Calculated properties

At the r2SCAN+SOC level, monoclinic WMo3O12 (#6) shows a conduction-band effective mass of 0.96 mₑ.
At the HSE06@PBE level, tetragonal rutile tin dioxide (+1.5% biaxial strain parallel to (001), zero out-of-plane strain) shows a calculated direct band gap of 2.068 eV. In the lab, unstrained SnO2 (P42/mnm) shows a band gap of 3.6 eV (300 K, optical).
According to r2SCAN+rVV10, TaNbP2 (P-6m2) (at 16 GPa) has a calculated band-gap energy of 0.00 eV.
According to r²SCAN, trigonal Ta4RuS8 (#164) ((0001) biaxial strain, ε = +3%) has a near-Fermi-level density of states (DOS, window half-width ≈ 0.4 eV) of 0.439 states/eV per atom.
According to MACE-MPA-0 (machine-learned potential), cubic KYSn2O6 (#225) has an E_f of -2.02 eV per atom.
At the rev-vdW-DF2 level, trigonal hafnium disulfide (HfS2) (#164) (same cell size and shape as NbS2) shows a lowest ω_opt(Γ) (< 0 if imaginary) of 158.6 cm⁻¹.
At the WC level, A15 Zr3Sn (Pm-3n) shows an E_f of -0.42 eV per atom.
At the GGA-PBEsol level, rock-salt vanadium carbide shows a near-Fermi-level density of states (DOS, window half-width ≈ 0.2 eV) of 0.541 states/eV per atom and an average Fermi velocity of 4.818 10⁵ m/s.
According to PBE+U, orthorhombic EuRe2SiC (#63) has a magnetization M of 0.00 μ_B/atom.
At the MACE-MPA-0 (machine-learned potential) level, monoclinic YSc3Al2N6 (#5) shows a volume per atom of 11.1 A^3/atom.
At the HSE06@PBE level, a sheet of TlBr (+3.2% biaxial strain in its plane) shows a calculated direct band gap of 3.953 eV.
According to PET-OMat-S (machine-learned potential), monoclinic MgNiO2 (#12) has a bulk modulus B0 of 163 GPa.